Simulation summary

We ran r²SCAN on NdZnSi (P-6m2, No. 187) and found that its density is 6.19 g/cm^3, its energy above the convex hull of competing phases is -42 meV atom⁻¹ and its density of states at the Fermi level is 0.47 per eV per atom.
When La2Te5 (Cmcm, No. 63) is calculated with r²SCAN+rVV10, the formation energy is -1.42 eV per atom.
We ran rev-vdW-DF2 on chalcopyrite LiInTe2 (I-42d) and found that its density is 4.67 g/cm^3 and its energy above the convex hull of competing phases is -24 meV atom⁻¹. Experiment gives LiInTe2 (I-42d) a density of 4.87 g/cm³ (tetragonal).
When Tl2Ni2(SO4)3 langbeinite is calculated with r²SCAN+U (remark: the magnetic order is undecided), the largest site-resolved magnetic moment is 1.76 μ_B, the Js is 0.00 T and the ferromagnetic stabilization energy relative to the lowest competing magnetic order is -2 meV per magnetic atom.
When Rb2In2TeS3 (Fmm2) is calculated with r²SCAN+rVV10, the density is 4.40 g/cm^3, the energy above the convex hull of competing phases is 50 meV atom⁻¹ and the cohesive energy Ec is 3.39 eV per atom.
When La7Bi4I4 (I4/mmm) is calculated with a learned potential, on a structure that the potential relaxed and DFT didn't, the volume after relaxation with a machine-learning interatomic potential instead of DFT is 35.75 Å3/atom, the MLIP formation energy (MLIP-relaxed structure, no DFT relaxation) is -1.222 eV per atom and the energy relative to competing phases from a machine-learning potential, on a geometry optimized with the potential but not with DFT is 114 meV atom⁻¹.
We ran r²SCAN on L10 PdZn (P4/mmm) and found that its volume per atom is 13.9 Å3/atom. When it is measured, the volume is 14.06 Å³/atom (diffraction).
We ran r²SCAN+U on Sr3Ni2O6 (R-3c) and found that its formation energy is -2.21 eV per atom.
When Ba3LaTi4O12 (Im-3m, No. 229) is calculated with r²SCAN+U, the density is 6.15 g/cm^3, the energy above the convex hull of competing phases is 0 meV atom⁻¹ and the density of states at the Fermi level is 0.15 per eV per atom.
When YZrTe2 (R-3m) is calculated with r²SCAN, the largest site-resolved magnetic moment is 0.79 μ_B, the Js is 0.00 T, the magnitude of the spin polarization at the Fermi level is 0.00 % and the ferromagnetic stabilization energy relative to the lowest competing magnetic order is -56 meV per magnetic atom.
When GdFeNi2Cu2 (Cmmm, No. 65) is calculated with r²SCAN, the largest site-resolved magnetic moment is 7.14 μ_B, the Js is 0.54 T, the magnitude of the spin polarization at the Fermi level is 53 % and the ferromagnetic stabilization energy relative to the lowest competing magnetic order is -65 meV per magnetic atom.
When Fe8Al18Si5 (R-3) is calculated with DD-r²SCANH, the lowest direct band-to-band transition energy minus band gap in DD-r2SCANH is 0.24 eV.